We ran r²SCAN on KNbO3 in P4mm and found that its theoretical band gap is 2.00 eV.
In the lab, MnLiPO4 (Pnma) shows an ordered moment of 4.29 μB (for Mn). When olivine MnLiPO4 is calculated with r²SCAN, the largest local moment is 4.20 μB, the magnetization is 0.00 T and the lowest energy among non-FM spin configurations, referenced to FM is -21 meV per magnetic atom.
When RbPdF3 in Pm-3m is calculated with r²SCAN, the ΔE_f is -2.14 eV atom⁻¹.
In experiments on Sn (I41/amd), the superconducting temperature is 3.72 K (bulk). When β-Sn (mu star: 0.09) is calculated with r²SCAN, the superconducting temperature by Allen and Dynes's formula in r2SCAN is 5.2 K and the logarithmic mean energy of the phonons that couple, in r2SCAN is 8.7 meV.
Measurements on AlN (P63mc) find a volume of 10.43 Å³/atom (diffraction). We ran r²SCAN on wurtzite AlN in P6_3mc and found that its average volume per atom is 10.4 Å³ per atom.
When α-FeLiPO4 (element: Li, share: 35) is calculated with HSE06, the mean voltage for removing all the Li, by HSE06 with that share of exact exchange is 3.27 V.
When cubic VSrO3 is calculated with PBEsol, the energy cost of moving an electron between two ions divided by the hopping broadening of its orbitals is 0.91.
When MoKO3 in Pm-3m is calculated with r²SCAN, the average volume per atom is 12.0 Å³ per atom.
When zinc-blende BeTe is calculated with r²SCAN, the average volume per atom is 22.6 Å³ per atom.
We ran r²SCAN on CsSiI3 in R3m and found that its D_calc is 4.15 g/cm^3, its E_compound − E_competing phases is 129 meV per atom and its cohesive energy E_c is 2.63 eV atom⁻¹.
When zincite (ZnO) (kelvin: 1200) is calculated with lattice Monte Carlo, the solid solubility of the Mg compound in the host is 11.2 %, the host content of the coexisting rock-salt phase is 30.8 % and the excess free energy of solution per formula unit of solute at infinite dilution is 179 meV.
When BeZn3Te4 in P-43m is calculated with r²SCAN, the ΔE_f is -0.53 eV atom⁻¹.
When LiEuN in P42/mmc (low: 30, high: 60, field: 5) is calculated with UppASD, the average magnetic entropy change between 30 and 60 K for a field change of 5 T is 6.9 J/(kg K), the −ΔS_m,pk (0–5 T) is 17.1 J/(kg K) and the T_C (Monte Carlo) is 83 K.
We ran PET-MAD corrected by r²SCAN, by heating in classical dynamics on rhombohedral CsGeBr3 (temperature: 800) and found that its onset temperature of the first change in average crystal symmetry in MD heating runs using a DFT-corrected machine-learning potential is 625 K.
When orthorhombic perovskite NbRbO3 is calculated with r²SCAN, the theoretical minimum direct band gap is 3.67 eV.
We ran r²SCAN+rVV10 on BiNa2K in Fm-3m and found that its theoretical band gap is 0.60 eV.
We ran r²SCAN+rVV10 on BiNa2Rb in Fm-3m and found that its average volume per atom is 31.4 Å³ per atom.